Calculated properties

[r2SCAN+rVV10] tetragonal CsRh2As2 (space group I4/mmm, tetragonal): atomic volume = 23.4 Å^3/atom
[VASP (PBEsol)] H in Ir containing 50 ppm Ti at 600 °C and −1.5 GPa (remark: positive pressure is hydrostatic tension): activation energy for migration = 0.524 eV, E_bind (trap) = 0.124 eV, log10 of the effective diffusion coefficient in m² s⁻¹ = -9.583, decimal logarithm of the effective Sieverts solubility in mol·m⁻³·Pa^(−1/2) = -5.07
[DFT-r2SCAN] orthorhombic Ni5Al3Si7 (space group Cmmm, orthorhombic): formation energy from the elements = -0.46 eV atom⁻¹
[DFT-r2SCAN] baddeleyite-type niobium(V) oxynitride: crystal density = 6.35 g/cc, energy relative to competing phases = -68 meV/atom, cohesive energy Ec = 6.68 eV atom⁻¹
[DFT-r2SCAN] coesite-type phosphoryl nitride: crystal density = 3.28 g/cc, energy relative to competing phases = 82 meV/atom, cohesive energy Ec = 4.87 eV atom⁻¹
[DFT-r2SCAN] TaPtGa (space group F-43m): crystal density = 13.58 g/cc, energy relative to competing phases = -90 meV/atom, cohesive energy Ec = 6.18 eV atom⁻¹
[G0W0@r2SCAN] t-zirconium(IV) oxide: lowest direct r2SCAN+G0W0 bandgap = 6.15 eV, energy difference between the lowest direct and fundamental quasiparticle gaps (G₀W₀, r²SCAN starting point) = 0.09 eV [lab value: ZrO2 (tetragonal, P42/nmc): smallest direct gap = 5.87 eV (film, nanostructure, 5 nm layers in Al2O3 nanolaminate, Al2O3 absorption subtracted, optical transmission and reflection)]
[r2SCAN+D4] MoBS3 (space group P-3m1): crystal density = 4.01 g/cc, energy relative to competing phases = 19 meV/atom
[DFT-PBE] CoBe2 (space group I4/mmm), (001) surface, no spin: E_vac − EF = 4.06 eV
[DFT-r2SCAN] monoclinic AgLa3O5 (space group Pm, monoclinic): calculated direct gap Eg^dir = 3.34 eV
[DFT-r2SCAN] AuInO2 (space group P63/mmc): crystal density = 9.68 g/cc, energy relative to competing phases = 26 meV/atom, cohesive energy Ec = 4.05 eV atom⁻¹
[DFT-r2SCAN] orthorhombic TaO(AsO4) (space group Pnma, orthorhombic): calculated direct gap Eg^dir = 3.69 eV
[DFT-r2SCAN] hexagonal U2OsAl3 (space group P6_3/mmc, hexagonal): largest atomic magnetic moment = 2.40 Bohr magnetons, spontaneous magnetization = 0.59 T, absolute DOS spin polarization at EF = 73 %, energy change from FM to the most stable non-FM ordering = 21 meV per magnetic atom
[DFT-r2SCAN] hexagonal MgNb2B6 (space group P6/mmm, hexagonal): formation energy from the elements = -0.60 eV atom⁻¹
[r2SCAN+rVV10] (10-10)-oriented hexagonal CsRb2BN2 surface (space group P6_3/mmc, hexagonal): E_vac − E_VBM = 1.24 eV
[r2SCAN+rVV10] α-LiAlO2 (space group R-3m), (10-14) surface: surface energy γ = 1.30 J/m2
[r2SCAN+rVV10] Tl2TiTeO6 (space group R3): formation energy from the elements = -1.78 eV atom⁻¹
[r2SCAN+U] O3-sodium ferrite: net magnetization = 0.00 μ_B/atom [lab value: saturation moment per atom = 1.25 μB (in a saturating field, pulsed-field magnetization to 25 T)]
[DFT-r2SCAN] trigonal TiNbB2S2 (space group P3m1, trigonal): calculated band-gap energy = 0.00 eV
[r2SCAN+rVV10] (100)-oriented orthorhombic LaYTe3 surface (space group Fddd, orthorhombic): E_vac − E_VBM = 5.05 eV
[DFT-r2SCAN] orthorhombic Ti5AlGe2 (space group Cmcm, orthorhombic): net magnetization = 0.00 μ_B/atom
[DFT-PBE] CoBe (space group Pm-3m), (210) surface, no spin: E_vac − EF = 4.63 eV
[a learned potential, which relaxed it where DFT didn't] Bi2CdS4 (space group P3m1): volume after relaxation with a machine-learning potential only = 24.94 Å^3/atom, formation energy after relaxation with a machine-learned potential only = -0.333 eV atom⁻¹, energy relative to competing phases after MLIP-only relaxation = 114 meV/atom
[r2SCAN+rVV10] trigonal cobaltous chloride (space group P-3m1, trigonal): largest atomic magnetic moment = 2.60 Bohr magnetons, spontaneous magnetization = 0.00 T, energy change from FM to the most stable non-FM ordering = -2 meV per magnetic atom [lab value: CoCl2 (rhombohedral, R-3m): ordered moment = 3.1 μB (for Co, neutron diffraction)]